## KCdP [P4/nmm, tetragonal]
r2SCAN+rVV10 results
density ρ: 3.99 g/cm^3
atomisation energy per atom: 2.41 eV/atom

## Ag6Al2Ge2O9 [P1]
r2SCAN results
volume per atom: 15 Å3/atom

## PdBi<sub>2</sub> [Cmce, orthorhombic]
r2SCAN results
volume per atom: 26 Å3/atom
lab value: PdBi2 (I4/mmm): volume 24.46 Å³/atom (diffraction)

## copper monoiodide (CuI) [P3m1, trigonal]
vdW-DF-cx results
heat of formation: -0.1 eV/atom
lab value: CuI (F-43m): formation enthalpy -67.9 kJ/mol (298.15 K)

## CoMnFeF6 [Cm]
r2SCAN+U results
formation energy with respect to competing phases: 40 meV per atom

## CuTaS<sub>3</sub> [Pnma, orthorhombic]
r2SCAN+rVV10 results
calculated band-gap energy: 0.4 eV
lab value: band gap 1.24 eV (photoluminescence)

## BaBi<sub>2</sub> [P2<sub>1</sub>/m, monoclinic]
r2SCAN+rVV10 results
volume per atom: 37 Å3/atom

## Li<sub>2</sub>Ni<sub>3</sub>F<sub>12</sub> [R-3, rhombohedral], element: Li
r2SCAN results
hull distance of the fully Li-depleted structure: 30 meV per atom

## NiMnCr<sub>2</sub>O<sub>6</sub> [R3, rhombohedral]
r2SCAN results
density ρ: 5.49 g/cm^3
formation energy with respect to competing phases: 23 meV per atom
atomisation energy per atom: 5.26 eV/atom

## LiCaAl(OH)<sub>6</sub> [R3, rhombohedral]
r2SCAN+rVV10 results
heat of formation: -1.9 eV/atom

## CaCu5-type ThFe<sub>5</sub>
r2SCAN results
max. atomic moment: 2.69 μB
volume magnetization μ<sub>0M</sub>: 1.47 T
abs((N_↑ − N_↓)/(N_↑ + N_↓)) at E<sub>F</sub>: 59 %
lowest energy among non-FM spin configurations, referenced to FM: 132 meV per magnetic atom

## Sr2GaSbO6 [P21/m]
r2SCAN results
heat of formation: -2.4 eV/atom